Relaxed structures from a DFT study of interstitial Ti in CdS (P63mc)

They can include metastable forms and reference structures, such as a clean host or a free molecule. Learned potentials proposed many of the starting structures, and made any amorphous part.

A periodic cell (Cd24S24Ti, charge +3, atomic moments summing to 0.9 μB), relaxed in r2SCAN+rVV10:
49
Lattice="8.2872 0 -6.7361 -4.1436 7.1769 -6.7361 4.1436 7.1769 6.7361" pbc="T T T"
Ti 4.146 7.163 -12.56
S 4.253 4.678 -7.532
S 1.947 8.292 -7.539
S 6.232 8.489 -7.548
Cd 2.23 5.931 -6.704
Cd 6.157 6.11 -6.707
Cd 4.045 9.417 -6.707
Cd 4.198 2.293 -6.638
Cd -0.09 9.526 -6.637
Cd 8.317 9.641 -6.645
S 8.271 2.142 -4.398
S -2.242 6.083 -4.384
S 6.436 13.236 -4.37
S 6.17 5.91 -4.207
S 2.06 6.044 -4.204
S 4.231 9.535 -4.205
S 4.062 2.38 -4.117
S 8.332 9.471 -4.126
S 0.06 9.625 -4.119
Cd 8.238 4.708 -3.493
Cd -0.014 4.85 -3.499
Cd 4.238 11.929 -3.504
Cd 2.005 1.19 -3.271
Cd 6.1 1.225 -3.285
Cd 4.079 4.789 -3.323
Cd 6.246 8.282 -3.317
Cd 10.394 8.279 -3.287
Cd -1.961 8.425 -3.301
Cd 2.14 8.415 -3.314
Cd 8.327 11.81 -3.28
Cd 0.066 12.003 -3.277
S 8.013 4.571 -0.966
S -0.022 5.105 -0.97
S 4.455 11.785 -0.975
S 4.02 4.708 -0.791
S 6.313 8.266 -0.786
S 2.089 8.479 -0.784
S 10.541 8.228 -0.655
S 1.851 1.056 -0.638
S 0.039 12.193 -0.639
Cd -0.042 2.829 -0.2
Cd 9.979 5.712 -0.167
Cd 2.508 12.925 -0.162
Cd 6.072 5.902 0.054
Cd 2.105 6.104 0.057
Cd 4.254 9.444 0.06
S 2.076 5.891 2.604
S 6.285 5.991 2.604
S 4.104 9.59 2.61

A periodic cell (Cd48S48Ti, charge +3, atomic moments summing to 0.9 μB), relaxed in r2SCAN+rVV10:
97
Lattice="0 0 13.4722 12.4308 7.1769 0 0 14.3539 0" pbc="T T T"
Ti 0.097 14.313 1.051
S 1.883 13.283 2.295
S 10.539 6.127 2.372
S 12.411 9.366 2.371
S 4.167 2.417 2.492
S 2.099 5.941 2.48
S 6.276 6.023 2.478
S 0.005 9.562 2.497
S 4.09 9.585 2.48
S 8.259 9.605 2.482
S 10.376 13.112 2.484
S 6.195 13.217 2.482
S 8.347 16.773 2.485
Cd 0.027 4.786 3.325
Cd 4.216 4.812 3.336
Cd 8.309 4.797 3.325
Cd 2.049 8.325 3.349
Cd 6.184 8.42 3.327
Cd 8.254 11.996 3.327
Cd 10.382 15.501 3.335
Cd 6.26 15.615 3.341
Cd 4.235 11.926 3.353
Cd 2.165 1.301 3.452
Cd 10.234 8.465 3.475
Cd 12.405 19.034 3.451
S 0.017 4.733 5.837
S 8.353 4.823 5.836
S 6.244 8.404 5.849
S 8.294 11.947 5.849
S 4.106 12.002 5.849
S 4.163 4.771 5.856
S 2.048 8.395 5.865
S 0.017 11.997 5.925
S 2.066 15.545 5.926
S 6.199 15.585 5.859
S 10.393 15.569 5.855
S 10.371 8.383 5.95
Cd 2.089 5.988 6.64
Cd 6.232 5.999 6.636
Cd 4.148 9.569 6.638
Cd 6.237 13.181 6.633
Cd 10.37 13.163 6.627
Cd 8.301 16.753 6.635
Cd 0.007 2.393 6.798
Cd 4.144 2.405 6.762
Cd 10.377 5.998 6.798
Cd 0.001 9.59 6.761
Cd 8.287 9.586 6.77
Cd 2.078 13.172 6.818
S 2.104 6.018 9.174
S 6.206 5.989 9.171
S 4.17 9.539 9.172
S 6.275 13.179 9.169
S 10.361 13.199 9.166
S 8.284 16.726 9.171
S 0.015 2.411 9.338
S 4.104 2.378 9.3
S 10.369 5.993 9.337
S 0.008 9.642 9.3
S 8.342 9.557 9.307
S 2.106 13.158 9.362
Cd 0.013 4.872 9.937
Cd 4.255 11.918 9.925
Cd 8.245 19.108 9.939
Cd 4.15 4.805 10.024
Cd 2.086 8.391 10.024
Cd 6.231 8.363 10.031
Cd 8.322 11.983 10.032
Cd 6.222 15.555 10.031
Cd 10.359 15.57 10.029
Cd 2.057 1.197 10.171
Cd 10.396 8.377 10.164
Cd 0.008 12.005 10.171
S 8.061 4.657 12.487
S 0.011 5.068 12.487
S 4.422 11.819 12.481
S 4.053 4.753 12.571
S 6.317 8.325 12.578
S 2.071 8.501 12.573
S 8.403 11.926 12.578
S 6.119 15.507 12.578
S 10.352 15.674 12.576
S 1.886 1.112 12.814
S 10.563 8.27 12.792
S 12.426 19.368 12.816
Cd 2.435 12.972 13.129
Cd 9.994 5.804 13.318
Cd 12.406 9.997 13.316
Cd 4.082 2.381 13.44
Cd 6.094 5.958 13.426
Cd 2.117 6.128 13.427
Cd 4.236 9.467 13.427
Cd 8.365 9.541 13.431
Cd 6.371 13.146 13.431
Cd 10.339 13.305 13.433
Cd 8.192 16.66 13.436
Cd 12.424 16.831 13.446

A periodic cell (Cd24S24Ti, charge +4), relaxed in HSE06:
49
Lattice="8.2872 0 -6.7361 -4.1436 7.1769 -6.7361 4.1436 7.1769 6.7361" pbc="T T T"
Ti 4.209 7.192 -12.245
S 4.234 4.708 -7.561
S 1.943 8.323 -7.572
S 6.219 8.491 -7.558
Cd 4.033 9.45 -6.756
Cd 2.223 5.965 -6.746
Cd 6.153 6.116 -6.75
Cd -0.097 9.559 -6.66
Cd 8.314 9.634 -6.662
S 6.527 13.307 -4.46
S 8.28 2.088 -4.439
S -2.3 6.158 -4.434
S 4.225 9.517 -4.255
S 6.138 5.946 -4.248
S 2.092 6.083 -4.247
S 4.041 2.415 -4.14
S 8.316 9.481 -4.148
S 0.085 9.649 -4.147
Cd 0.199 4.767 -3.417
Cd 8.223 4.949 -3.421
Cd 4.055 11.818 -3.428
Cd 2.003 1.207 -3.277
Cd 6.04 1.266 -3.294
Cd 4.082 4.815 -3.314
Cd 6.231 8.3 -3.315
Cd 10.375 8.313 -3.282
Cd 2.147 8.427 -3.305
Cd -1.893 8.5 -3.27
Cd 8.302 11.776 -3.279
Cd 0.057 12.015 -3.276
S 8.054 4.629 -0.939
S -0.017 5.076 -0.937
S 4.416 11.821 -0.944
S 4.034 4.738 -0.796
S 6.283 8.291 -0.796
S 2.083 8.475 -0.789
S 10.495 8.262 -0.659
S 1.837 1.09 -0.615
S 0.029 12.161 -0.642
Cd -0.089 2.771 -0.296
Cd 10.064 5.771 -0.294
Cd 2.422 12.977 -0.307
Cd 6.077 5.931 0.045
Cd 2.111 6.111 0.052
Cd 4.235 9.46 0.052
Cd 8.305 9.494 0.076
S 2.095 5.932 2.596
S 6.264 6.016 2.595
S 4.099 9.586 2.599

A periodic cell (Cd24S24Ti, charge +3, net moment 1 μB), relaxed in HSE06 with forces of up to 0.12 eV/Å left:
49
Lattice="8.2872 0 -6.7361 -4.1436 7.1769 -6.7361 4.1436 7.1769 6.7361" pbc="T T T"
Ti 4.265 7.112 -12.419
S 4.232 4.716 -7.564
S 6.21 8.481 -7.566
S 1.94 8.332 -7.538
Cd 4.178 2.325 -6.661
Cd 2.211 5.966 -6.729
Cd 6.162 6.104 -6.736
Cd 4.043 9.459 -6.728
Cd 8.298 9.632 -6.666
Cd -0.091 9.579 -6.636
S 8.244 2.151 -4.382
S -2.255 6.114 -4.44
S 6.434 13.294 -4.384
S 6.183 5.931 -4.232
S 2.079 6.067 -4.225
S 4.22 9.538 -4.225
S 4.042 2.418 -4.136
S 8.314 9.502 -4.145
S 0.049 9.649 -4.116
Cd 8.243 4.744 -3.475
Cd 0.096 4.8 -3.462
Cd 4.244 11.921 -3.512
Cd 2.006 1.205 -3.278
Cd 6.063 1.268 -3.279
Cd 4.1 4.82 -3.324
Cd 6.241 8.297 -3.324
Cd 10.367 8.316 -3.286
Cd 2.129 8.435 -3.316
Cd -1.984 8.487 -3.308
Cd 8.273 11.83 -3.303
Cd 0.045 12.029 -3.276
S -0.02 5.054 -0.956
S 4.433 11.814 -0.979
S 8.056 4.627 -0.947
S 4.036 4.757 -0.794
S 6.293 8.285 -0.795
S 2.082 8.479 -0.79
S 10.49 8.27 -0.683
S 1.88 1.117 -0.63
S 0.018 12.163 -0.635
Cd 2.452 12.977 -0.346
Cd -0.082 2.784 -0.18
Cd 10.016 5.788 -0.187
Cd 4.238 9.467 0.039
Cd 6.091 5.929 0.063
Cd 2.091 6.105 0.052
S 2.068 5.928 2.597
S 6.288 5.995 2.617
S 4.101 9.588 2.586

A periodic cell (Cd24S24Ti, charge +2, net moment 2 μB), relaxed in HSE06 with forces of up to 0.10 eV/Å left:
49
Lattice="8.2872 0 -6.7361 -4.1436 7.1769 -6.7361 4.1436 7.1769 6.7361" pbc="T T T"
Ti 4.14 7.151 -12.583
S 1.977 8.301 -7.551
S 4.229 4.692 -7.526
S 6.219 8.463 -7.547
Cd 2.193 5.933 -6.71
Cd 6.163 6.088 -6.71
Cd 4.053 9.45 -6.71
Cd -0.08 9.521 -6.665
Cd 8.313 9.613 -6.657
Cd 4.201 2.294 -6.645
S 8.28 2.227 -4.342
S -2.194 6.055 -4.317
S 6.38 13.194 -4.325
S 6.184 5.934 -4.2
S 2.075 6.019 -4.201
S 4.21 9.538 -4.202
S 4.087 2.372 -4.122
S 8.338 9.491 -4.131
S 0.052 9.596 -4.141
Cd 8.249 4.707 -3.476
Cd -0.021 4.846 -3.482
Cd 4.229 11.941 -3.484
Cd 2.023 1.183 -3.277
Cd 6.142 1.21 -3.313
Cd 4.103 4.778 -3.328
Cd 6.25 8.309 -3.325
Cd 10.401 8.299 -3.279
Cd -1.987 8.424 -3.311
Cd 2.129 8.396 -3.321
Cd 8.319 11.839 -3.282
Cd 0.047 11.976 -3.306
S 8.062 4.618 -0.938
S -0.02 5.048 -0.943
S 4.376 11.826 -0.942
S 4.044 4.723 -0.792
S 6.294 8.286 -0.79
S 2.097 8.451 -0.788
S 1.904 1.109 -0.682
S 10.504 8.255 -0.679
S 0.018 12.085 -0.711
Cd -0.03 2.784 -0.153
Cd 10.049 5.718 -0.148
Cd 2.412 12.953 -0.134
Cd 6.095 5.919 0.046
Cd 2.097 6.079 0.052
Cd 4.241 9.473 0.054
S 2.071 5.918 2.594
S 6.265 5.978 2.588
S 4.124 9.587 2.596

A periodic cell (Cd24S24Ti, charge +1, net moment 3 μB), relaxed in HSE06 with forces of up to 0.13 eV/Å left:
49
Lattice="8.2872 0 -6.7361 -4.1436 7.1769 -6.7361 4.1436 7.1769 6.7361" pbc="T T T"
Ti 4.153 7.159 -12.603
S 4.22 4.69 -7.519
S 1.97 8.306 -7.52
S 6.224 8.449 -7.524
Cd 2.189 5.932 -6.7
Cd 6.163 6.068 -6.7
Cd 4.06 9.447 -6.702
Cd -0.086 9.538 -6.659
Cd 8.306 9.637 -6.664
S 8.282 2.193 -4.316
S -2.199 6.056 -4.32
S 6.371 13.203 -4.302
S 6.199 5.922 -4.19
S 2.067 6.015 -4.189
S 4.207 9.542 -4.192
S 4.098 2.376 -4.143
S 8.331 9.499 -4.139
S 0.044 9.61 -4.134
Cd 8.269 4.677 -3.482
Cd -0.039 4.841 -3.479
Cd 4.238 11.952 -3.478
Cd 2.032 1.196 -3.289
Cd 6.133 1.208 -3.284
Cd 4.106 4.777 -3.337
Cd 6.249 8.305 -3.334
Cd 10.394 8.302 -3.294
Cd -1.98 8.411 -3.29
Cd 2.122 8.4 -3.329
Cd 8.314 11.848 -3.284
Cd 0.051 11.996 -3.292
S 8.055 4.601 -0.945
S -0.024 5.045 -0.944
S 4.394 11.811 -0.943
S 4.047 4.731 -0.803
S 6.289 8.284 -0.801
S 2.081 8.452 -0.797
S 1.93 1.116 -0.707
S 10.499 8.247 -0.706
S 0.017 12.11 -0.704
Cd -0.022 2.769 -0.141
Cd 10.026 5.733 -0.118
Cd 2.434 12.967 -0.143
Cd 6.104 5.914 0.04
Cd 2.089 6.075 0.04
Cd 4.23 9.467 0.046
Cd 8.348 9.466 0.069
S 2.075 5.917 2.578
S 6.271 5.984 2.578
S 4.123 9.584 2.582

A periodic cell (Cd24S24Ti, net moment 2 μB), relaxed in HSE06:
49
Lattice="8.2872 0 -6.7361 -4.1436 7.1769 -6.7361 4.1436 7.1769 6.7361" pbc="T T T"
Cd 6.196 8.473 -9.981
Cd 4.047 4.776 -9.854
S 1.92 8.331 -7.588
S 6.201 8.48 -7.476
S 4.278 4.794 -7.374
Cd 8.14 2.647 -6.766
Cd 4.012 9.457 -6.751
Cd 2.17 5.997 -6.669
Cd 6.272 6.113 -6.657
Cd 8.245 9.719 -6.629
Ti -3.341 6.634 -6.127
S 6.37 13.26 -4.377
S 8.253 2.414 -4.218
S 2.023 6.035 -4.161
S 4.089 9.521 -4.242
S -0.043 9.616 -4.178
S 4.067 2.412 -4.141
S 6.178 6.022 -4.139
S 8.222 9.627 -4.106
S -2.246 6.077 -3.979
Cd 4.281 11.975 -3.636
Cd 6.162 1.232 -3.386
Cd 8.247 4.807 -3.379
Cd -0.099 4.869 -3.435
Cd 10.315 8.434 -3.351
Cd 1.989 1.238 -3.3
Cd 4.101 4.817 -3.343
Cd 2.013 8.428 -3.31
Cd 6.157 8.411 -3.285
S 5.066 11.461 -1.299
S -0.019 4.965 -0.885
S 1.838 1.302 -0.78
S 8.09 4.665 -0.85
S 4.034 4.757 -0.8
S 6.242 8.205 -0.765
S 10.303 8.414 -0.813
S 2.008 8.473 -0.776
S -0.202 12.037 -0.842
Cd 3.004 12.642 -0.387
Cd 10.077 5.962 -0.18
Cd 3.985 2.349 0.025
Cd 2.049 6.068 0.034
Cd 4.189 9.475 -0.002
Cd 6.095 5.867 0.097
Cd 8.198 9.557 0.054
S 4.09 9.632 2.524
S 2.041 6.028 2.57
S 6.248 5.998 2.621
Cd 4.133 4.824 3.385

A periodic cell (Cd24S24Ti, net moment 4 μB), relaxed in HSE06:
49
Lattice="8.2872 0 -6.7361 -4.1436 7.1769 -6.7361 4.1436 7.1769 6.7361" pbc="T T T"
Ti 4.142 7.173 -12.654
Cd 4.171 4.726 -10.042
S 4.197 4.727 -7.53
S 1.986 8.337 -7.527
S 6.221 8.447 -7.538
Cd 4.19 2.323 -6.675
Cd 2.159 5.961 -6.713
Cd 6.167 6.067 -6.714
Cd -0.093 9.546 -6.674
Cd 4.077 9.479 -6.711
Cd 8.303 9.645 -6.678
S 8.279 2.269 -4.285
S -2.163 6.06 -4.287
S 6.347 13.218 -4.272
S 2.072 6.03 -4.195
S 6.2 5.958 -4.197
S 4.198 9.563 -4.196
S 4.112 2.402 -4.147
S 8.325 9.538 -4.149
S 0.032 9.617 -4.145
Cd 8.273 4.707 -3.476
Cd -0.044 4.854 -3.483
Cd 4.24 11.985 -3.482
Cd 2.046 1.215 -3.303
Cd 6.162 1.225 -3.301
Cd 4.114 4.801 -3.34
Cd 6.25 8.34 -3.34
Cd 10.385 8.334 -3.302
Cd -2.013 8.421 -3.316
Cd 2.11 8.418 -3.341
Cd 0.042 12.003 -3.301
S 8.092 4.648 -0.931
S -0.026 5.003 -0.935
S 4.341 11.853 -0.933
S 1.967 1.15 -0.752
S 4.057 4.754 -0.807
S 6.268 8.31 -0.806
S 10.427 8.3 -0.752
S 2.079 8.445 -0.806
S 0.008 12.062 -0.75
Cd -0.034 2.714 -0.134
Cd 10.072 5.793 -0.115
Cd 2.364 13.005 -0.135
Cd 6.116 5.937 0.033
Cd 2.077 6.067 0.029
Cd 4.21 9.498 0.033
S 2.075 5.95 2.564
S 6.26 5.999 2.566
S 4.129 9.596 2.567

A periodic cell (Cd24S24Ti, charge +1, net moment 1 μB), relaxed in HSE06:
49
Lattice="8.2872 0 -6.7361 -4.1436 7.1769 -6.7361 4.1436 7.1769 6.7361" pbc="T T T"
Cd 6.184 8.477 -9.994
Cd 4.094 4.779 -9.91
S 1.91 8.347 -7.582
S 6.188 8.46 -7.496
S 4.261 4.791 -7.433
Cd 8.126 2.625 -6.756
Cd 2.211 6.028 -6.664
Cd 6.264 6.087 -6.668
Cd 4.013 9.468 -6.746
Cd 8.218 9.688 -6.632
Ti -3.353 6.661 -6.166
S 6.391 13.265 -4.362
S 8.246 2.397 -4.22
S 2.036 6.045 -4.163
S 6.179 6.002 -4.155
S 4.105 9.527 -4.234
S 4.051 2.417 -4.132
S -2.195 6.079 -4.106
S -0.043 9.621 -4.148
S 8.219 9.626 -4.12
Cd 4.313 11.963 -3.638
Cd 6.146 1.242 -3.378
Cd 8.247 4.801 -3.381
Cd -0.052 4.855 -3.42
Cd 10.301 8.426 -3.354
Cd 1.987 1.217 -3.319
Cd 4.102 4.819 -3.331
Cd 2.029 8.434 -3.306
Cd 6.165 8.384 -3.306
S 4.895 11.553 -1.188
S -0.011 4.929 -0.882
S 8.115 4.676 -0.85
S 4.032 4.764 -0.787
S 6.247 8.226 -0.781
S 10.296 8.416 -0.818
S 1.999 8.482 -0.772
S -0.152 12.079 -0.806
S 1.86 1.207 -0.739
Cd 2.894 12.655 -0.419
Cd 10.072 5.984 -0.155
Cd 2.042 6.075 0.042
Cd 4.191 9.421 0.027
Cd 4.009 2.386 0.067
Cd 6.11 5.88 0.085
Cd 8.202 9.566 0.065
S 4.091 9.621 2.548
S 2.042 6.023 2.579
S 6.269 5.983 2.627
Cd 4.138 4.84 3.373

A periodic cell (Cd24S24Ti, charge +4), relaxed in DD-RSH-CAM with forces of up to 0.11 eV/Å left:
49
Lattice="8.2872 0 -6.7361 -4.1436 7.1769 -6.7361 4.1436 7.1769 6.7361" pbc="T T T"
Ti 4.204 7.189 -12.286
S 4.247 4.699 -7.559
S 1.93 8.316 -7.571
S 6.219 8.505 -7.558
Cd 4.023 9.444 -6.755
Cd 2.233 5.96 -6.745
Cd 6.152 6.127 -6.748
Cd -0.106 9.555 -6.654
Cd 8.315 9.646 -6.656
S 8.28 2.073 -4.457
S -2.315 6.164 -4.452
S 6.537 13.314 -4.473
S 4.231 9.52 -4.256
S 6.138 5.939 -4.248
S 2.087 6.087 -4.246
S 4.034 2.415 -4.134
S 8.319 9.474 -4.141
S 0.088 9.655 -4.14
Cd 0.172 4.787 -3.432
Cd 8.22 4.916 -3.437
Cd 4.084 11.831 -3.443
Cd 1.997 1.21 -3.266
Cd 6.04 1.27 -3.295
Cd 4.077 4.817 -3.314
Cd 6.232 8.295 -3.314
Cd 10.375 8.307 -3.27
Cd 2.151 8.43 -3.304
Cd -1.893 8.498 -3.272
Cd 8.303 11.774 -3.279
Cd 0.063 12.019 -3.265
S 8.033 4.616 -0.95
S 4.438 11.809 -0.955
S -0.017 5.101 -0.948
S 4.023 4.735 -0.792
S 6.292 8.282 -0.792
S 2.086 8.487 -0.785
S 1.818 1.08 -0.601
S 10.518 8.248 -0.639
S 0.031 12.186 -0.625
Cd -0.088 2.797 -0.304
Cd 10.042 5.756 -0.301
Cd 2.445 12.967 -0.314
Cd 6.069 5.924 0.053
Cd 2.109 6.121 0.059
Cd 4.244 9.457 0.059
Cd 8.314 9.487 0.081
S 2.094 5.925 2.607
S 6.272 6.019 2.606
S 4.092 9.591 2.609

A periodic cell (Cd24S24Ti, charge +3, net moment 1 μB), relaxed in DD-RSH-CAM:
49
Lattice="8.2872 0 -6.7361 -4.1436 7.1769 -6.7361 4.1436 7.1769 6.7361" pbc="T T T"
Ti 4.183 7.158 -12.527
S 4.262 4.702 -7.561
S 1.94 8.311 -7.552
S 6.22 8.505 -7.562
Cd 2.238 5.952 -6.724
Cd 6.162 6.135 -6.721
Cd 4.031 9.436 -6.718
Cd 4.209 2.321 -6.641
Cd -0.086 9.554 -6.639
Cd 8.305 9.645 -6.634
S -2.279 6.129 -4.47
S 8.248 2.177 -4.405
S 6.415 13.265 -4.407
S 6.162 5.936 -4.218
S 2.076 6.069 -4.22
S 4.218 9.527 -4.215
S 4.057 2.413 -4.122
S 8.322 9.5 -4.11
S 0.045 9.636 -4.119
Cd 8.22 4.733 -3.491
Cd 0.038 4.851 -3.503
Cd 4.248 11.914 -3.511
Cd 2.004 1.211 -3.299
Cd 6.093 1.243 -3.302
Cd 4.085 4.812 -3.305
Cd 6.238 8.296 -3.306
Cd 10.381 8.311 -3.266
Cd 2.122 8.433 -3.305
Cd -1.99 8.462 -3.312
Cd 8.299 11.853 -3.308
Cd 0.042 12.018 -3.295
S 8.008 4.591 -0.966
S -0.025 5.121 -0.984
S 4.455 11.807 -0.978
S 4.022 4.745 -0.773
S 6.32 8.284 -0.772
S 2.085 8.497 -0.775
S 1.866 1.117 -0.652
S 10.577 8.223 -0.62
S 0.016 12.172 -0.647
Cd 2.465 12.977 -0.327
Cd -0.037 2.85 -0.199
Cd 9.991 5.717 -0.212
Cd 6.081 5.921 0.074
Cd 2.091 6.126 0.063
Cd 4.254 9.469 0.05
S 2.057 5.927 2.615
S 6.287 5.992 2.625
S 4.091 9.606 2.602

A periodic cell (Cd24S24Ti, charge +2, net moment 2 μB), relaxed in DD-RSH-CAM with forces of up to 0.12 eV/Å left:
49
Lattice="8.2872 0 -6.7361 -4.1436 7.1769 -6.7361 4.1436 7.1769 6.7361" pbc="T T T"
Ti 4.142 7.156 -12.571
S 4.233 4.69 -7.527
S 1.974 8.298 -7.549
S 6.219 8.467 -7.547
Cd 2.197 5.931 -6.709
Cd 6.164 6.091 -6.71
Cd 4.051 9.447 -6.709
Cd -0.08 9.521 -6.665
Cd 8.314 9.618 -6.658
S 8.279 2.235 -4.341
S -2.187 6.052 -4.326
S 6.372 13.193 -4.333
S 6.183 5.934 -4.2
S 2.075 6.02 -4.2
S 4.211 9.537 -4.201
S 4.086 2.372 -4.122
S 8.339 9.493 -4.131
S 0.052 9.597 -4.14
Cd 8.248 4.708 -3.476
Cd -0.02 4.846 -3.481
Cd 4.229 11.941 -3.485
Cd 2.024 1.184 -3.277
Cd 6.142 1.209 -3.312
Cd 4.102 4.778 -3.327
Cd 6.251 8.309 -3.325
Cd 10.399 8.299 -3.278
Cd -1.987 8.423 -3.311
Cd 2.129 8.397 -3.32
Cd 8.317 11.842 -3.285
Cd 0.048 11.976 -3.301
S 8.049 4.611 -0.942
S -0.019 5.055 -0.943
S 4.388 11.818 -0.945
S 4.04 4.723 -0.791
S 6.296 8.283 -0.79
S 2.098 8.455 -0.787
S 1.909 1.105 -0.683
S 10.501 8.249 -0.678
S 0.018 12.094 -0.705
Cd -0.03 2.784 -0.158
Cd 10.04 5.714 -0.155
Cd 2.421 12.95 -0.142
Cd 6.092 5.918 0.048
Cd 2.096 6.081 0.053
Cd 4.243 9.471 0.056
Cd 8.345 9.47 0.09
S 2.074 5.917 2.597
S 6.265 5.979 2.591
S 4.123 9.587 2.6

A periodic cell (Cd24S24Ti, charge +1, net moment 3 μB), relaxed in DD-RSH-CAM with forces of up to 0.12 eV/Å left:
49
Lattice="8.2872 0 -6.7361 -4.1436 7.1769 -6.7361 4.1436 7.1769 6.7361" pbc="T T T"
Ti 4.149 7.156 -12.567
S 4.224 4.69 -7.524
S 1.964 8.304 -7.524
S 6.224 8.454 -7.53
Cd 2.195 5.932 -6.698
Cd 6.16 6.074 -6.698
Cd 4.056 9.44 -6.701
Cd -0.09 9.535 -6.656
Cd 8.308 9.633 -6.66
S 8.282 2.21 -4.343
S -2.189 6.05 -4.343
S 6.366 13.201 -4.327
S 6.196 5.923 -4.189
S 2.069 6.018 -4.188
S 4.209 9.541 -4.191
S 4.097 2.372 -4.136
S 8.336 9.5 -4.134
S 0.041 9.614 -4.129
Cd 8.267 4.686 -3.485
Cd -0.033 4.839 -3.485
Cd 4.237 11.95 -3.485
Cd 2.03 1.195 -3.278
Cd 6.139 1.209 -3.288
Cd 4.104 4.777 -3.335
Cd 6.25 8.305 -3.334
Cd 10.395 8.3 -3.282
Cd -1.985 8.409 -3.296
Cd 2.122 8.402 -3.329
Cd 8.315 11.853 -3.289
Cd 0.053 11.998 -3.281
S 8.033 4.587 -0.954
S -0.024 5.071 -0.955
S 4.418 11.797 -0.955
S 4.043 4.726 -0.802
S 6.292 8.281 -0.8
S 2.083 8.454 -0.797
S 1.913 1.104 -0.683
S 10.506 8.245 -0.682
S 0.021 12.118 -0.681
Cd -0.026 2.792 -0.159
Cd 2.456 12.952 -0.158
Cd 10.007 5.722 -0.136
Cd 6.098 5.914 0.043
Cd 2.092 6.079 0.043
Cd 4.234 9.462 0.049
Cd 8.345 9.467 0.073
S 2.08 5.918 2.584
S 6.269 5.988 2.584
S 4.122 9.579 2.589

A periodic cell (Cd24S24Ti, net moment 2 μB), relaxed in DD-RSH-CAM:
49
Lattice="8.2872 0 -6.7361 -4.1436 7.1769 -6.7361 4.1436 7.1769 6.7361" pbc="T T T"
Cd 6.197 8.491 -9.965
Cd 4.017 4.771 -9.824
S 1.914 8.323 -7.591
S 6.21 8.505 -7.461
S 4.293 4.794 -7.343
Cd 8.139 2.677 -6.776
Cd 4.004 9.456 -6.752
Cd 2.165 5.987 -6.671
Cd 6.277 6.134 -6.656
Cd 8.267 9.728 -6.621
Ti -3.354 6.628 -6.105
S 6.382 13.266 -4.402
S 8.25 2.405 -4.228
S 2.014 6.029 -4.162
S 4.08 9.521 -4.245
S -0.044 9.619 -4.179
S 4.059 2.408 -4.131
S 6.174 6.029 -4.134
S 8.226 9.631 -4.101
S -2.271 6.087 -3.93
Cd 4.284 11.978 -3.654
Cd -0.115 4.872 -3.451
Cd 6.158 1.228 -3.389
Cd 8.241 4.803 -3.392
Cd 1.981 1.23 -3.295
Cd 4.096 4.815 -3.344
Cd 2.005 8.423 -3.313
Cd 6.154 8.424 -3.278
Cd 10.319 8.439 -3.349
S 5.144 11.428 -1.356
S 8.07 4.656 -0.864
S -0.013 4.988 -0.896
S 1.824 1.297 -0.772
S 4.027 4.741 -0.799
S 6.248 8.193 -0.757
S 10.315 8.415 -0.807
S 2.019 8.479 -0.777
S -0.217 12.039 -0.846
Cd 3.05 12.601 -0.391
Cd 10.055 5.96 -0.2
Cd 3.979 2.334 0.025
Cd 2.057 6.073 0.033
Cd 4.201 9.491 -0.014
Cd 6.084 5.859 0.097
Cd 8.204 9.551 0.062
S 4.095 9.633 2.519
S 2.039 6.033 2.572
S 6.247 5.994 2.626
Cd 4.132 4.828 3.383

A periodic cell (Cd24S24Ti, net moment 4 μB), relaxed in DD-RSH-CAM:
49
Lattice="8.2872 0 -6.7361 -4.1436 7.1769 -6.7361 4.1436 7.1769 6.7361" pbc="T T T"
Ti 4.142 7.173 -12.634
Cd 4.171 4.731 -10.048
S 4.199 4.726 -7.533
S 1.983 8.336 -7.53
S 6.22 8.449 -7.541
Cd 4.192 2.322 -6.676
Cd 2.161 5.96 -6.713
Cd 6.167 6.069 -6.714
Cd -0.095 9.544 -6.674
Cd 4.075 9.478 -6.712
Cd 8.303 9.647 -6.679
S 8.28 2.282 -4.292
S -2.152 6.053 -4.295
S 6.335 13.211 -4.278
S 2.072 6.031 -4.195
S 6.199 5.958 -4.196
S 4.199 9.562 -4.196
S 4.113 2.4 -4.146
S 8.326 9.54 -4.149
S 0.03 9.617 -4.145
Cd 8.273 4.71 -3.475
Cd -0.041 4.853 -3.482
Cd 4.237 11.983 -3.48
Cd 2.046 1.216 -3.299
Cd 6.167 1.223 -3.308
Cd 4.113 4.799 -3.341
Cd 6.252 8.34 -3.34
Cd 10.384 8.334 -3.298
Cd -2.018 8.418 -3.323
Cd 2.11 8.419 -3.341
Cd 0.042 12.002 -3.297
S 8.089 4.646 -0.93
S -0.026 5.007 -0.935
S 4.344 11.85 -0.933
S 4.055 4.752 -0.807
S 6.269 8.309 -0.805
S 2.079 8.447 -0.805
S 1.963 1.148 -0.747
S 10.432 8.298 -0.746
S 0.008 12.066 -0.745
Cd -0.034 2.713 -0.137
Cd 10.075 5.793 -0.118
Cd 2.362 13.006 -0.138
Cd 6.115 5.935 0.034
Cd 2.076 6.069 0.03
Cd 4.211 9.497 0.034
S 2.076 5.95 2.567
S 6.26 6.001 2.568
S 4.128 9.595 2.569
